r²SCAN+rVV10 run on carbon dioxide (P4_2/mnm, #136) (remark: without LO-TO splitting) finished: highest zone-center phonon frequency = 2365 cm⁻¹ [expt.: CO2 (alpha-CO2 (cubic), Pa-3): highest zone-centre phonon = 2344 cm⁻¹ (film, 65 K, infrared transmission spectroscopy)]
DFT-LDA run on Fe5GaSi2 (I4/mmm, #139) (remark: without LO-TO splitting) finished: highest zone-center phonon frequency = 391 cm⁻¹